Simulation summary

RhNiCu (space group P3m1)
functional: SevenNet-0 (machine-learned potential)
elastic constant C44: 54.40 GPa
Poisson's ratio (Hill average): 0.354
longitudinal speed of sound in a polycrystal: 5.330 km/s
transverse speed of sound in a polycrystal: 2.536 km/s
elastic Debye temperature: 364.6 K

Sb2RuFeO6 (space group R3, no. 146)
functional: r²SCAN
energy of formation: -1.24 eV/atom

Ta2O5 (space group C2/m, no. 12)
functional: LDA
remark: doubtful
hole mass (harmonic mean over directions): 1.282 m_e

Ge2ZrTiO6 (space group P4mm)
functional: MACE-MPA-0 (machine-learned potential)
remark: without LO-TO splitting
top optical phonon: 847 cm-1

TiSiC2 (space group P3m1), -1.2% biaxial strain in the (0001) plane
functional: PET-OMAD-S (machine-learned potential)
energy relative to the unstrained cell: 3.298 meV/atom
mean in-plane stress, positive in tension: -3.813 GPa

CdZnTe2 (space group P-4m2, no. 115), -0.8% uniaxial strain along [001]
functional: MS2
calculated band gap: 1.20 eV

cubic perovskite PbHfO3, started as Pmmm
functional: GGA-PBE
energy of formation: -2.56 eV/atom

InCu7O4 (space group P2/m, no. 10)
functional: GGA-PBE
energy of formation: -0.39 eV/atom

LiZnN (space group F-43m)
functional: PBE+D3
remark: without LO-TO splitting
top optical phonon: 531 cm-1

Ba3SnTi2O9 (space group P4/mmm), at 8 GPa
functional: GGA-PBE
volume: 13.0 Å³/atom

ThCr2Si2-type BaCo2As2 (space group I4/mmm, no. 139)
functional: GGA-PBEsol
density of states within about 0.2 eV of the Fermi level: 0.782 states/eV per atom
spin polarisation near the Fermi level: 27.80 %
largest spin moment on one atom: 0.460 μB

Cs4MgAs2Cl12 (space group R-3m, no. 166), +0.5% biaxial strain in the (10-10) plane
functional: GGA-PBEsol
calculated band gap: 3.10 eV

LaScAl2O6 (space group Fm-3m, no. 225)
functional: AM05
remark: doubtful: it includes the strain energy of another functional's geometry
energy of formation: -3.14 eV/atom

Sr3HfTi2O9 (space group P4/mmm), at 16 GPa
functional: GGA-PBE
mean electron mass: 0.60 m_e

GaAl3O6 (space group R3, no. 146)
functional: PBE+D3
calculated smallest direct gap: 4.566 eV
lab value: GaAl3O6 (alloy, R-3c): band gap 7.88 eV (film, XPS energy-loss onset)

W2MoO9 (space group P4/mmm, no. 123)
functional: revPBE
calculated band gap: 0.00 eV